crystal & space group & system & measured & theory & remark & result \\
\hline
La-Y compound LaY & R3m & (11$\bar{2}$0)-oriented surface, thickness t = 3.7 Å & - & rev-vdW-DF2 & - & work function 2.86 eV \\
Sc3CoC4 & Immm & - & - & DFT (PBEsol) & - & density of electronic states g(E) within roughly 0.2 eV on either side of the Fermi level 0.381 states/eV per atom \\
α-chromium metal (110) & - & thickness t = 4.0 Å & - & DFT (PBEsol) & doubtful & density of electronic states g(E) within roughly 0.2 eV on either side of the Fermi level 1.271 states/eV per atom \\
Os3RuP8 & C2/m & - & - & DFT (PBEsol) & doubtful & static dielectric constant 30.3 \\
4H-SnS2 & P63mc & sheet, 2 layers & SnS2 (P-3m1): electron affinity = 4.24 eV & hybrid DFT (HSE06) & - & electron affinity (EA) 5.05 eV \\
sphalerite-type cadmium(II) telluride (110) & - & thickness t = 11.7 Å & CdTe (cubic, F-43m): electron affinity = 4.28 eV & PBE0@PBE & - & electron affinity (EA) 3.53 eV \\
ordered InP$_{0.5}$As$_{0.5}$ (11$\bar{2}$0) & R$\bar{3}$m & thickness t = 7.8 Å & - & DFT (PBEsol) & - & density of electronic states g(E) within roughly 0.2 eV on either side of the Fermi level 0.459 states/eV per atom \\
BeZnO$_{2}$ (beryllium zinc oxide) & I$\bar{4}$2d & (110)-oriented surface, thickness t = 9.1 Å & - & DFT (PBE) & - & surface energy γ 1.03 J/m^2 \\
SnHfO$_{4}$ (tin hafnium oxide) & Cmmm & neutral V$_{O}$ (next to 2 Hf and 1 Sn), 24-atom host supercell & - & hybrid DFT (HSE06) & - & computed widest DOS gap near the Fermi level E$_{F}$ 3.428 eV; computed E$_{gap}$ (HOMO-LUMO) 3.428 eV \\
rutile SnO2 & P42/mnm & (100) surface, 4.8 Å film & SnO2 (P42/mnm): electron affinity = 5 eV & DFT (PBE) & - & electron affinity (EA) 6.23 eV \\
InGa3PBi2Sb & Cm & - & - & DFT (PBE) & - & density of electronic states g(E) within roughly 0.4 eV on either side of the Fermi level 0.129 states/eV per atom; excess enthalpy over a mechanical mixture of R3m InGa$_{3}$PSb$_{3}$ and R3m InGa$_{3}$PBi$_{3}$ 4.565 meV/atom \\
MgCdZnO3 & P3m1 & - & - & PBEsol+D3(BJ) & doubtful: it includes the strain energy of another functional's geometry & excess enthalpy over a mechanical mixture of P$\bar{3}$m1 Mg$_{2}$ZnO$_{3}$ and P$\bar{3}$m1 Cd$_{2}$ZnO$_{3}$ 18.62 meV/atom \\
Ba3HfPb2O9 & P4/mmm & neutral O vacancy (site 4 of 4), 30-atom cell & - & DFT (PBEsol) & doubtful: the average over energy may be far from the value at the Fermi level itself, and can even change the other way & density of electronic states g(E) within roughly 0.4 eV on either side of the Fermi level 0.058 states/eV per atom \\
CrHf2CN2 & P3m1 & (11-20) surface, 4.8 Å film & - & PET-OMat-S (machine-learned potential) & - & surface energy γ 2.63 J/m^2 \\
A15 Mo3Ga & Pm-3n & - & - & AM05 & - & density of electronic states g(E) within roughly 0.4 eV on either side of the Fermi level 0.452 states/eV per atom \\
Ga$_{2}$BP$_{3}$ & Cc & neutral B$_{i}$, 36 atoms per supercell, pure elements as reference & - & SevenNet-0 (machine-learned potential) & - & defect formation energy 1.37 eV \\
Hf$_{2}$TiC$_{3}$ (hafnium titanium carbide) & P$\bar{3}$m1 & neutral O$_{i}$, 24-atom host supercell & - & DFT (r2SCAN) & - & max. displacement of host atoms 0.244 Å \\
HfSiC$_{2}$ & R3m & neutral V$_{Hf}$, 28-atom host supercell & - & RPBE & doubtful & computed widest DOS gap near the Fermi level E$_{F}$ 0.302 eV \\
Zr$_{4}$CN$_{3}$ & Pmmm & neutral V$_{C}$, 32 atoms per supercell, pure elements as reference & - & DFT-LDA & doubtful: it includes the strain energy of another functional's geometry & defect formation energy 1.65 eV \\
WTaTe$_{4}$ (tungsten tantalum telluride) & P$\bar{6}$m2 & Fe$_{W}$, 1 out of 4 & - & rev-vdW-DF2 & - & density of electronic states g(E) within roughly 0.4 eV on either side of the Fermi level 0.557 states/eV per atom; spin polarization ratio near the Fermi energy 10.06 %; net μ$_{spin}$ per cell 1.377 μB; largest atomic spin magnetic moment 1.557 μB \\
Si3H & - & sheet, with F for the outermost H & - & DFT (PBEsol) & - & ⟨d$_{NN}$⟩ 1.984 Å; z$_{max}$ − z$_{min}$ of the atomic positions 10.23 Å; nearest-neighbor distance between a substituted site and the rest of the film 1.620 Å \\
TaGeSi & P3$_{2}$12 & - & - & PET-MAD-S 1.6 (machine-learned potential) & - & average volume per atom 15.0 Å³ per atom \\
TaMoS3Se & P3m1 & As substituting for S (site 3 of 3), 1 in 12 & - & vdW-DF2 & - & density of electronic states g(E) within roughly 0.4 eV on either side of the Fermi level 0.384 states/eV per atom \\
ordered BaZr$_{0.5}$Ti$_{0.5}$O$_{3}$ & P4mm & - & - & DFT (PBEsol) & - & highest zone-center phonon frequency of the computed cell 754.9 1/cm \\
CuPt-ordered InAlP2 & R3m & (11-20) surface, 6.1 Å film & Al0.5In0.5P (alloy, F-43m): smallest direct gap = 2.61 eV (film, 6e+17 carriers per cm³, p-type cladding layer in laser structure, photoreflectance) & HSE06@PBE & - & computed energy gap 1.30 eV \\
ordered GaSe$_{0.5}$S$_{0.5}$ & P3m1 & - & - & r2SCAN+D3(BJ) & - & average volume per atom 22.9 Å³ per atom \\
Ga-Al compound GaAl$_{6}$ & C2/m & (100)-oriented surface, thickness t = 14.1 Å & - & DFT (PBEsol) & - & ⟨d$_{NN}$⟩ 2.786 Å; film thickness (nucleus to nucleus) 13.23 Å; closest atom–atom distance 2.752 Å \\
ordered Ba$_{0.5}$Ca$_{0.5}$WO$_{4}$ & C2 & - & - & HSE06@PBE & - & computed widest DOS gap near the Fermi level E$_{F}$ 5.963 eV; computed E$_{gap}$ (HOMO-LUMO) 5.963 eV \\
BP & P-6m2 & sheet, 1 layer & BP (F-43m): smallest direct gap = 4.25 eV (film, photo- and electroreflectance) & HSE06@PBE & - & computed min. direct gap 1.376 eV \\
ordered Al$_{0.25}$In$_{0.5}$Ga$_{0.25}$Te$_{0.5}$Se$_{0.5}$ & C2 & - & - & AM05 & - & computed energy gap 0.00 eV \\
BiTlSSe (100) & C2/m & thickness t = 22.6 Å & - & rev-vdW-DF2 & - & valence band maximum below the vacuum level 4.35 eV \\
Al$_{4}$In$_{4}$ScY$_{3}$N$_{12}$ & P3m1 & neutral V$_{N}$ (site 1 of 6), 24-atom host supercell & - & DFT (PBEsol) & doubtful & net μ$_{spin}$ per cell 0.427 μB; largest atomic spin magnetic moment 0.045 μB \\